Calculated properties

Lu3Sc2Ga3O12 garnet
functional: HSE06
calculated band gap E_g: 5.54 eV

Rb3BN2 (#15), gap: HSE06, wavelength: 589, thickness: 500
functional: r²SCAN with independent particles and HSE06's gap, at long wavelengths
static refractive index in the independent-particle approximation: 1.84
zero-frequency birefringence at the independent-particle level: 0.162

NbReSi (#189)
functional: r2SCAN
total magnetic moment per atom: 0.00 μ_B/atom

Bi2HgO4 (#12)
functional: r²SCAN, of the electrons alone
optical anisotropy Δn: 0.222
n: 2.312

calcite-type gallium borate (#167)
functional: a calculation of effective masses (r²SCAN on HSE06's structure, without spin-orbit coupling)
direction-averaged hole mass: 2.38 m_e
electron DOS mass: 0.66 m_e
lightest principal electron mass: 0.46 m_e
m*_e along the heaviest axis: 1.47 m_e
interband spacing to the next-higher band at the electron band edge: 2.31 eV
DOS effective mass m_d* for holes: 10.46 m_e

KMgScF6 (#216), temperature: 300
functional: Boltzmann equation in PET-MAD (on a structure that the potential relaxed and DFT didn't)
average lattice thermal conductivity at 300 K from the Boltzmann transport equation with a machine-learned potential: 5.10 W/mK
largest eigenvalue of the κ_l tensor at 300 K (MLIP + BTE): 5.10 W/mK
lowest directional lattice thermal conductivity at 300 K from the Boltzmann transport equation with a machine-learning interatomic potential: 5.10 W/mK
κ_L,max/κ_L,min at 300 K (MLIP, BTE): 1.00
isotopically pure mean κ_L at 300 K (MLIP, BTE): 5.20 W/mK
MLIP-predicted mean relative line width of the phonon modes at 300 K from the Peierls-Boltzmann equation: 3.0 %

CsHfIO6 (#74)
functional: HSE06
calculated min. direct gap: 2.79 eV

Ba2Pt (#164)
functional: PBEsol
total magnetic moment per atom: 0.00 μ_B/atom

β-tin-type indium antimonide (#119)
functional: r2SCAN
D_calc: 7.11 g cm⁻³
energy above the convex hull of competing phases: 215 meV/atom
density of states at the Fermi level: 0.39 per eV per atom
observed: InSb (zincblende, F-43m): density = 5.7751 g/cm³ (300 K)

AgGaGeSe4 (#82)
functional: HSE06
calculated min. direct gap: 2.29 eV
observed: Ag0.5Ga0.5Ge0.5Se2 (alloy, I-42d): band gap = 1.86 eV

NaAlSi2S6 (Cc)
functional: r2SCAN
D_calc: 2.04 g cm⁻³
energy above the convex hull of competing phases: 13 meV/atom
crystal binding energy relative to isolated atoms: 4.20 eV per atom

TaPt3 (#11)
functional: r²SCAN+rVV10
ΔE_f: -0.77 eV per atom

GeICl (#156)
functional: r²SCAN+rVV10
total magnetic moment per atom: 0.00 μ_B/atom

gamma-germanium nitride (#227)
functional: HSE06
calculated band gap E_g: 3.44 eV

RaBaNi2O6 (#187)
functional: r2SCAN
D_calc: 7.03 g cm⁻³
energy above the convex hull of competing phases: 4 meV/atom
crystal binding energy relative to isolated atoms: 4.91 eV per atom

YAgS2 (#141)
functional: HSE06
calculated band gap E_g: 1.67 eV

TiCuGaSi (#47)
functional: r²SCAN+rVV10
ΔE_f: -0.38 eV per atom

NaCdVO4 (#63)
functional: r2SCAN
ΔE_f: -2.20 eV per atom

NaSnP (R3m)
functional: r²SCAN+rVV10
D_calc: 3.73 g cm⁻³
energy above the convex hull of competing phases: 26 meV/atom
crystal binding energy relative to isolated atoms: 3.08 eV per atom

ordered Mg0.5Zn0.5 (#51)
functional: r2SCAN
mean atomic volume: 17.3 Å³ per atom

CaCo2Ge2 (#139), wavelength: 633, thickness: 10
functional: PBEsol
lowest plasma energy E_p over electric-field directions: 3.32 eV
reflectivity at 633 nm: 39 %
quasi-static Q_LSPR (−ε_1/ε_2) at 633 nm: 0.00
CIELAB lightness: 71
a*: -3
CIELAB b*: -7

Mg2Al (#189)
functional: r2SCAN
D_calc: 2.06 g cm⁻³
crystal binding energy relative to isolated atoms: 2.33 eV per atom
density of states at the Fermi level: 0.369 per eV per atom

RbSbB6O12 (#198)
functional: r²SCAN+rVV10
D_calc: 3.10 g cm⁻³
crystal binding energy relative to isolated atoms: 6.15 eV per atom

anatase-type tantalum oxynitride
functional: HSE06+D3
mean atomic volume: 12.8 Å³ per atom
observed: TaON (P21/c): volume = 10.66 Å³/atom (diffraction)

BaInAl3 (I4mm)
functional: r²SCAN, for the best-conducting or the mean polarisation
remark: above a zero of ε1 at 1.23 eV that is too damped to count
lowest plasmon energy for the most conductive or the average polarisation: 11.72 eV

MgAg4 (#87), compare: elements
functional: PBE
PBE-optimized volume: 17.96 Å³ per atom
PBE formation energy: -0.137 eV per atom

Lu3N2 (#166)
functional: r²SCAN, from the optical spectrum
intraband plasma energy ħω_p: 2.92 eV

B2 TiRu (#221)
functional: r2SCAN
phonon-limited resistivity at 300 K along the most conductive direction (r2SCAN): 5.21 uOhm cm
ρ_max/ρ_min over crystal directions in r2SCAN: 1
electrical resistivity due to phonon scattering at 77 K, calculated with Ziman's formula and the r2SCAN functional: 0.47 uOhm cm
phonon-limited temperature coefficient of resistivity α (r2SCAN, 300 K): 0.40 % per K
Drude relaxation time at 300 K (r2SCAN): 42.0 fs
plasma energy ħω_p (r2SCAN): 4.73 eV

Ho3ScAs4 (#221), element: Sc
functional: PBEsol, harmonic
Sc RMS thermal displacement per Cartesian direction at 298 K from PBEsol: 0.088 Å

Ba8Hf7TiO24 (#12)
functional: r2SCAN
D_calc: 8.05 g cm⁻³
energy above the convex hull of competing phases: 4 meV/atom
crystal binding energy relative to isolated atoms: 6.96 eV per atom

HgCr2O4 (Fd-3m)
functional: r²SCAN+U
largest atom-resolved magnetic moment: 2.50 μ_B
volume magnetization μ_0M: 0.85 T
energy of the lowest non-ferromagnetic order relative to the ferromagnetic state: 3 meV per magnetic atom
observed: ordered moment = 1.74 μB (for Cr, assuming a single magnetic phase, at a low temperature, by neutron diffraction, on a polycrystal)

LiB6C (#38)
functional: GW (G0W0 from r²SCAN)
calculated band gap E_g: 2.35 eV